DFT results

## 6H-zinc sulfide (space group P6$_{3}$mc)
MACE-MPA-0 (machine-learned potential) results
volume per atom: 20.2 Å³/atom
experimental value: ZnS (4-layer polytype, P63mc): volume 19.81 Å³/atom (diffraction)

## InBi (space group F-43m), -2.4% biaxial strain in the (110) plane
PBE results
volume per atom: 39.2 Å³/atom
experimental value: unstrained InBi (P4/nmm): volume 29.88 Å³/atom (diffraction)

## MgCdHg$_{2}$Te$_{4}$ (space group Pmm2)
PBE results
volume per atom: 35.9 Å³/atom

## Al$_{2}$NP (space group P3m1), -1.5% biaxial strain parallel to (10$\bar{1}$0)
r2SCAN results
volume per atom: 14.7 Å³/atom